Simulation summary

Formula; Symmetry; Case; Functional; Result; expt.
Cs28HgZn7P14; R3, no. 146; -; Boltzmann equation in r2SCAN; average phonon linewidth-to-frequency ratio at room temperature from the Boltzmann transport equation with r2SCAN 10.78 %; -
ZnTiN2; I-42d, no. 122; -; HSE06 hybrid DFT; calculated electronic band gap 2.79 eV; -
Sr4Mg8In3Ga3Al2N16; Pm, no. 6; -; r2SCAN meta-GGA; K_0 123 GPa; -
α-GeTe; -; -; HSE06 hybrid DFT; calculated electronic band gap 0.73 eV; optical gap = 0.5 eV
K3OI; Pm-3m, no. 221; -; r2SCAN meta-GGA; average volume per atom 29.7 A^3/atom; volume = 29.49 Å³/atom (diffraction)
Rb3NaBaW3O12; Ia-3, no. 206; -; r2SCAN meta-GGA; average volume per atom 19.0 A^3/atom; -
HfNb5InSb; Pmm2, no. 25; -; r2SCAN meta-GGA; "crystallographic density D_x 9.59 g/cm3; crystal binding energy relative to isolated atoms 5.62 eV atom⁻¹; Fermi-level density of states 1.314 per eV per atom"; -
Re3CoOs; Amm2, no. 38; -; r2SCAN meta-GGA; K_0 359 GPa; -
Ga4Si3O12; I-42d, no. 122; -; r2SCAN meta-GGA; K_0 201 GPa; -
Sr6CaBi2F10; I4/mmm, no. 139; -; r2SCAN meta-GGA; magnetic moment per atom 0.00 μB/atom; -
MgSb2Se2S2; Pnma, no. 62; -; r2SCAN meta-GGA; calculated electronic band gap 1.46 eV; -
Cu2HgGeTeS3; Cm; -; r2SCAN+rVV10; formation energy -0.29 eV atom⁻¹; -
LuHgF5; P63/m; -; PBE0; formation energy -2.99 eV atom⁻¹; -
PtGeS; P2_13, no. 198; -; r2SCAN meta-GGA; formation energy -0.65 eV atom⁻¹; -
Cd2GeSiP4; I-4, no. 82; carriers: holes; full matrix elements in PBEsol, on HSE06's bands; full-matrix-element hole mobility 320 cm²/(V s); -
AgCuB2Se4; P222_1, no. 17; -; AMSET without the carriers' screening of phonons (r2SCAN's bands fitted to HSE06's, with spin-orbit coupling); "μ_n at 900 K from AMSET 31 cm²/(V s); maximum n-type power factor at 900 K (AMSET) 7.8 μW/(cm K²); n-type Seebeck coefficient S (10¹⁹ cm⁻³, 900 K, AMSET) -352 uV/K; maximum n-type thermoelectric figure of merit at 900 K for an assumed κ_L 0.57; electron mobility μ_e at 900 K along the second-highest-mobility axis (AMSET) 32 cm²/(V s); Fröhlich scattering rate for electrons in the pristine material at 900 K 83.2 per ps"; -